Simulation summary

SrCoO6I (space group P312); SevenNet-l3i5 (machine-learned potential); second-order elastic constant C44: 32.65 GPa; Hill-averaged Poisson ratio: 0.265; aggregate compressional wave velocity V_P: 4.720 km s⁻¹; speed of sound (shear waves, polycrystal): 2.668 km s⁻¹; elastic Debye temperature θ_D: 369.2 K
Ti3S2Te4 (space group P3m1); rVV10; K_0: 34 GPa
YSi2NbO8 (space group I-4m2); DFT (r2SCAN); lowest Γ-point phonon frequency excluding acoustic modes (imaginary reported as negative): 117.4 1/cm; mean κ_lat (T = 300 K): 13.21 W/m·K; 300 K lattice thermal conductivity (LTC) transverse to the c axis: 12.49 W/m·K; c-axis phonon thermal conductivity κ_ph at room temperature: 14.63 W/m·K; orientation-averaged phonon thermal conductivity at room temperature for isotopically pure material: 13.23 W/m·K
hexagonal iron monogermanide, uniaxially strained by -2.4% along [1-100]; DFT (r2SCAN); average DOS within approximately ±0.2 eV of the Fermi level: 0.532 states/eV per atom; near-E_F spin polarization: 1.70 %; largest atomic spin magnetic moment: 2.374 Bohr magnetons; strain energy per atom: 5.925 meV per atom; stress along the uniaxial loading direction (positive for tension): -5.422 GPa [observed: unstrained FeGe (P6/mmm): ordered moment 1.6 μB (single crystal, for Fe, 4.2 K, single-crystal neutron diffraction)]
ScAlBi2O6 (space group Cm); DFT (r2SCAN); CBM effective mass: 0.85 m_e
CaFe3ZnAl (space group P2/m); optB88-vdW; magnetization M: 1.0 μB per atom
Al3IrCa (space group I4mm); DFT (LDA); V/N: 19 Å3/atom
Cs2NaNbSe4 (space group I-42m); SevenNet-0 (machine-learned potential); G_VRH: 5.39 GPa; aggregate Young's modulus Y (VRH): 14.40 GPa; second-order elastic constant C11: 27.20 GPa; second-order elastic constant C12: 8.80 GPa; second-order elastic constant C13: 7.04 GPa; second-order elastic constant C33: 30.42 GPa